Computed values

1. Mo₂Ti₂CN [Imm2, no. 44], biaxial ε_∥ = -0.8%, (100) plane: PBEsol volume 12.1 Å³ per atom
2. YAgCs₂Cl₆ [P4/mmm, no. 123]: PET-MAD-S 1.6 (machine-learned potential) volume 32.0 Å³ per atom
3. layered LiTiO2 [R-3m]: PET-MAD-S 1.6 (machine-learned potential) volume 9.0 Å³ per atom
4. ordered TiGe₀.₂₅Si₁.₇₅ [C2, no. 5], uniaxially strained by +2.4% along [001]: PET-OMat-S (machine-learned potential) volume 14.6 Å³ per atom
5. In₃GaZn₂O₈ [R3̄m, no. 166]: PBEsol volume 12.2 Å³ per atom
6. TiMoSe4 [Imma]: r2SCAN volume 21.4 Å³ per atom
7. TiC [P63/mmc]: PBEsol volume 11.8 Å³ per atom [observed: TiC (Fm-3m): volume 10.13 Å³/atom (diffraction)]
8. AlCu₂Ag [F4̄3m, no. 216], at p = 6 GPa: PET-OMat-S (machine-learned potential) volume 13.4 Å³ per atom
9. AlSc₂P₃ [P6̄m2, no. 187], at p = 2.5 GPa: PET-OMAD-S (machine-learned potential) volume 17.4 Å³ per atom
10. Ba2PbSnO6 [P4/mmm], -1.5% biaxial strain in the (001) plane: PET-MAD-S 1.6 (machine-learned potential) volume 14.7 Å³ per atom
11. MoTa [Cmmm, no. 65], biaxial ε_∥ = +0.8%, (001) plane: EAM (force field) volume 16.8 Å³ per atom
12. ordered Ge₀.₇₅Sn₀.₂₅O₂ [Immm, no. 71]: MACE-MPA-0 (machine-learned potential) volume 10.5 Å³ per atom
13. NiCoSi₄ [C2/m, no. 12], uniaxially strained by -3.6% along [100]: PET-OMat-S (machine-learned potential) volume 12.8 Å³ per atom
14. ZnMg₂CdS₃Se [Cm, no. 8]: LDA volume 22.7 Å³ per atom
15. wurtzite MgS [P6₃mc, no. 186], wurtzite-type initial configuration: MACE-MPA-0 (machine-learned potential) volume 23.2 Å³ per atom [observed: MgS (Fm-3m): volume 17.61 Å³/atom (diffraction)]
16. MnFe2Ni2 [I4mm], -1% uniaxial strain along [001]: SevenNet-l3i5 (machine-learned potential) volume 10.7 Å³ per atom
17. ordered W₀.₅Mo₀.₅Se₂ [Pmma, no. 51], biaxial ε_∥ = +2%, (100) plane: MACE-MPA-0+D3(BJ) (machine-learned potential) volume 21.2 Å³ per atom
18. BiSbTe₃ [Pmc2₁, no. 26], biaxial ε_∥ = +0.8%, (001) plane: PBE+D3(BJ) volume 32.7 Å³ per atom
19. Sn [Fmmm]: LDA volume 25.8 Å³ per atom [observed: Sn (I41/amd): volume 27.06 Å³/atom (298 K, diffraction)]
20. ordered Sn₀.₂₅Si₀.₇₅O₂ [P3m1, no. 156]: PBEsol volume 19.5 Å³ per atom
21. L12 YPt3 [Pm-3m]: PBEsol volume 16.7 Å³ per atom [observed: volume 16.93 Å³/atom (diffraction)]
22. Cu₅Ag₃O₄ [Cm, no. 8]: PET-MAD-S 1.6+D3(BJ) (machine-learned potential) volume 14.1 Å³ per atom
23. ordered HfS₁.₂Se₀.₈ [P3m1, no. 156], biaxial ε_∥ = +2%, (0001) plane: SevenNet-0+D3(BJ) (machine-learned potential) volume 22.9 Å³ per atom
24. Ru₃PbO₈ [C2/m, no. 12], uniaxially strained by -3% along [001]: GFN1-xTB (tight binding) volume 11.7 Å³ per atom
25. PtIn₆Ge₂O₉ [Fm3̄m, no. 225], biaxial ε_∥ = +1.5%, (001) plane: SevenNet-l3i5 (machine-learned potential) volume 15.1 Å³ per atom [observed: unstrained PtIn6Ge2O9 (Fm-3m): volume 14.14 Å³/atom (293 K, diffraction)]
26. body-centered cubic K: AM05 volume 63.8 Å³ per atom [observed: volume 72.23 Å³/atom (78 K, diffraction)]
27. AlInCdO₄ [R3m, no. 160], uniaxially strained by -1% along [0001]: PBE volume 12.7 Å³ per atom
28. Cd3BiNAs2 [P-6m2], at 4.5 GPa: LDA volume 23.7 Å³ per atom
29. ordered W₀.₅Mo₀.₅ [Cmmm, no. 65], uniaxially strained by +1.5% along [001]: EAM (force field) volume 15.9 Å³ per atom
30. NbKO₃ [Pm3̄m, no. 221]: SevenNet-0+D3(BJ) (machine-learned potential) volume 13.1 Å³ per atom [observed: NbKO3 (P4mm): volume 12.98 Å³/atom (diffraction)]
31. PbVCSn [Pmm2, no. 25]: revPBE volume 24.1 Å³ per atom
32. AlGa3Sb4 [P-43m]: PBE volume 30.1 Å³ per atom